DFT results

According to MACE-MPA-0 (machine-learned potential), rhombohedral Sb in R-3m has a volume of 32.4 Å³/atom. Measurements on it find a volume of 29.99 Å³/atom (78 K, diffraction).